Q: What does DFT-PBEsol give for Pb3Ti2SnO9 (P4mm)?
A: The electron effective mass m* is 0.77 mₑ.

Task: estimate the DFT-PBEsol result for CaRuO3 (I4/mcm).
Answer: atomic volume 11.3 Å³ per atom
In the lab, CaRuO3 (Pnma) shows a volume of 11.29 Å³/atom (diffraction).

Q: What does PBE+D3(BJ) give for PbF4 (I4/mmm, #139) (at 2 GPa)?
A: The atomic volume is 14.4 Å³ per atom.
As measured, PbF4 (I4/mmm) at ambient pressure has a volume of 14.48 Å³/atom (diffraction).

Task: estimate the AM05 result for rock-salt ScSb (Fm-3m).
Answer: atomic volume 24.7 Å³ per atom
In experiments on it, the volume is 25.14 Å³/atom (diffraction).

Q: What does PBE0@PBE give for CuPt-ordered Ga2PAs?
A: The calculated bandgap is 2.13 eV.
Measurements on GaP0.5As0.5 (alloy, F-43m) find a band gap of 2.05 eV.

Q: What does DFT-PBEsol give for Pb2ZrTiO6 (P4/mmm, #123) (at 7.5 GPa)?
A: The a is 5.613 Å, the c lattice constant is 4.007 Å, the D_calc is 8.543 g/cm^3, the mean nearest-neighbour (NN) spacing is 2.121 Å, the shortest Pb nearest-neighbour distance is 2.807 Å and the maximum distance from Pb to its first-shell neighbors is 2.821 Å.

Q: What does DFT-r2SCAN give for InLiO (P4_222, #93)?
A: The N(E) within ~0.4 eV of E_F is 0.287 states/eV per atom.

Task: estimate the rev-vdW-DF2 result for α-MgSO4 (-0.5% biaxial strain in the (001) plane).
Answer: electron effective mass m* 0.49 mₑ